Computed values

We ran DFT (LDA) on B8 magnesium telluride (-1% uniaxial strain along [1-100]) and found that its V/N is 25.4 A^3/atom. In the lab, unstrained MgTe (P63mc) shows a volume of 33.00 Å³/atom (diffraction).